## trigonal NaMgYI₆ in P312, trigonal
SevenNet-l3i5+D3(BJ) (machine-learned potential) results
cell volume per atom: 37.3 A^3/atom

## Cd2Sc3AlO8 in R-3m
DFT-PBEsol results
cell volume per atom: 12.3 A^3/atom

## rhombohedral La₄RhAu₂In in R3̄m, rhombohedral
PET-MAD-S 1.6 (machine-learned potential) results
cell volume per atom: 26.3 A^3/atom

## rhombohedral LaCuO₃ in R3̄c, rhombohedral, -1% biaxial strain in the (0001) plane
DFT-r2SCAN results
cell volume per atom: 11.3 A^3/atom
experiment: unstrained LaCuO3 (R-3c): volume 11.54 Å³/atom (diffraction)

## tetragonal Mg₄PdCu₃ in P4/mmm, tetragonal
SevenNet-0 (machine-learned potential) results
cell volume per atom: 15.7 A^3/atom

## rhombohedral Mg₂YAsO₆ in R3, rhombohedral, R3 order with 100% unlike pairs
DFT-PBEsol results
cell volume per atom: 10.9 A^3/atom

## orthorhombic Fe₃Ir₃Co₈ in Cmmm, orthorhombic
MACE-MPA-0 (machine-learned potential) results
cell volume per atom: 12.1 A^3/atom

## Pt4Te3Se5 in Pm
DFT-PBEsol results
cell volume per atom: 21.6 A^3/atom

## trigonal BaTiRuO₆ in P3̄1m, trigonal
DFT-r2SCAN results
cell volume per atom: 14.8 A^3/atom

## Sr2CrTaO6 in P4/mcc
DFT-PBEsol results
remark: not the ground state
cell volume per atom: 12.2 A^3/atom

## trigonal RbCrVCl₆ in P312, trigonal
DFT-r2SCAN results
cell volume per atom: 28.1 A^3/atom

## La3Cu2Sn4 in C2/m
r2SCAN+rVV10 results
cell volume per atom: 26.3 A^3/atom